[HISS] ordered ZnS0.25Se0.5Te0.25 (Pmm2) (remark: doubtful): directionally averaged hole effective mass (harmonic mean) = 0.336 m0
[DFT-r2SCAN] antiferrodistortive STO: lowest Γ-point phonon frequency excluding acoustic modes (imaginary reported as negative) = -86.03 1/cm, average high-frequency dielectric constant = 5.648, directionally averaged long-wavelength refractive index = 2.377, birefringence (ne − no) = 0.002 [expt.: SrTiO3 (Pm-3m): electronic permittivity 6.2 (square of refractive index), refractive index 2.2907 (at 1400 nm); SrTiO3 (phase not stated): size of the birefringence 0.0024 (single crystal, fully 18O-substituted, approximate low-temperature maximum, under 1.40 kV/cm along [110], rotating analyzer)]
[PBE0] CsCl-type calcium telluride: calculated energy band gap = 1.1 eV [expt.: CaTe (Fm-3m): optical gap 4.1 eV]
[r2SCAN+SOC] In2ZrF6 (C2/m), [100] axis strained uniaxially by +2%: E(ε) − E(0) = 0.861 meV per atom, uniaxial stress (tension positive) = 0.700 GPa